crystal & symmetry & system & method & remark & result & lab value \\
\hline
Ge4MoNb4TaZr2 & I4mm, #107 & - & PET-OMAD-S (machine-learned potential) & without LO-TO splitting & highest zone-center phonon frequency 297 cm-1 & - \\
AlSc3 & Pm-3m, #221 & - & SevenNet-0 (machine-learned potential) & - & shear modulus (Hill average) 15.23 GPa; Young's modulus (Hill average) 42.32 GPa; elastic constant C11 72.92 GPa; elastic constant C12 59.29 GPa; elastic constant C44 25.85 GPa; Poisson's ratio (Hill average) 0.390 & - \\
Cu8V & I4/mmm, #139 & uniaxial strain ε = +4.5% along [001] & PBEsol+DMFT & not the ground state & largest lasting moment of a d shell in the paramagnet 2.676 μB; largest instantaneous moment of a d shell 3.047 μB & - \\
Ba6NiAu & P-31c & - & BEEF-vdW & - & formation energy -0.24 eV/atom & - \\
Nb2Pd3Pt & Pmm2, #25 & biaxially strained by +0.75% in the (100) plane & DFT-r2SCAN & - & volume 15.8 Å³/atom & - \\
Al3Co3CuIr & P4mm, #99 & - & r2SCAN+rVV10 & - & density of states within about 0.2 eV of the Fermi level 0.537 states/eV per atom; spin polarisation near the Fermi level -44.62 %; largest spin moment on one atom 1.935 μB & - \\
GaLiPtTi & F-43m, #216 & - & DFT-HSE06 & - & density 9.434 g/cm³; mean distance to the nearest neighbour 2.634 Å; lattice constant a 6.082 Å; mean distance from the Ti site to its 8 nearest neighbours 2.634 Å & - \\
BiF6NS2 & Cmmm, #65 & +0.75% shear deformation between [100] and [010] & G0W0+BSE & - & binding energy of the lowest direct exciton 3.057 eV; energy of the lowest bright exciton 4.534 eV & - \\
CaCd3O4 & Cmmm, #65 & - & DFT-r2SCAN & - & formation energy -1.77 eV/atom & - \\
thiocarbamide & P21/c, #14 & under 4 GPa pressure & rVV10 & - & volume 9.8 Å³/atom & CH4N2S (P21/c) at ambient pressure: volume 11.88 Å³/atom (diffraction) \\
Fe2Ni9Pb & P4/mmm, #123 & fixed Fe2Ni9Ge cell & BEEF-vdW & - & density of states within about 0.4 eV of the Fermi level 0.800 states/eV per atom; spin polarisation near the Fermi level -46.48 %; largest spin moment on one atom 2.876 μB & - \\
AgAuPd2Sn4 & P-3m1, #164 & +1.5% uniaxial deformation along [0001], cell otherwise fixed & DFT-r2SCAN & - & mean distance to the nearest neighbour 2.776 Å; shortest distance from Sn to its first shell of neighbours 2.737 Å; longest distance from Sn to its first shell of neighbours 2.886 Å & - \\
MoPd4 & R-3m, #166 & - & PBEsol+DMFT & - & calculated band gap 0.00 eV & - \\
P2Sc3Sn & P63/mmc, #194 & - & r2SCAN+D3(BJ) & - & formation energy -1.42 eV/atom & - \\
BaBi2O4 & R-3m, #166 & - & DFT (LDA) & doubtful: it includes the strain energy of another functional's geometry & formation energy -1.83 eV/atom & - \\
MgS5Sr4 & I4/mmm, #139 & - & DFT-HSE06 & - & volume 25.8 Å³/atom & - \\
Al3Co2Cu & I4/mmm, #139 & - & DFT-PBEsol & - & bulk modulus 172 GPa & - \\
CaNO2Ta & P4/mmm, #123 & - & HSE06@PBE & - & calculated smallest direct gap 1.872 eV & CaNO2Ta (orthorhombic perovskite, Pnma): band gap 2.4 eV (powder, diffuse reflectance) \\
Co3Eu2RuSi4 & C222, #21 & - & DFT-r2SCAN & - & net magnetic moment 1.37 μB/atom & - \\
CrGaB2O6 & R-3 & +0.75% uniaxial strain along [0001] & DFT-HSE06 & - & calculated band gap 5.11 eV & - \\
Ag2HgS3SeSn & Cm, #8 & - & SevenNet-0 (machine-learned potential) & - & volume 26.4 Å³/atom & - \\
copper germanium selenide & Cmc21, #36 & - & PET-OMat-S (machine-learned potential) & - & shear modulus (Hill average) 23.83 GPa; Young's modulus (Hill average) 63.09 GPa; Poisson's ratio (Hill average) 0.324; longitudinal speed of sound in a polycrystal 4.106 km/s; transverse speed of sound in a polycrystal 2.097 km/s; elastic Debye temperature 248.5 K & Cu2GeSe3 (Imm2): transverse speed of sound 2.41 km/s (298 K, ultrasonic), Debye temperature 168 K; Cu2GeSe3 (high-temperature cubic, F-43m): longitudinal speed of sound 4.02 km/s (polycrystal, ultrasonic) \\
Hf2S3Se & R3m, #160 & fixed Mo2S3Se cell & rVV10 & - & calculated band gap 0.00 eV & - \\
Ge3Si & P3m1, #156 & biaxially strained by -1.5% in the (0001) plane & PET-MAD-S 1.6 (machine-learned potential) & - & energy relative to the unstrained cell 5.255 meV/atom; mean in-plane stress, positive in tension -2.632 GPa & - \\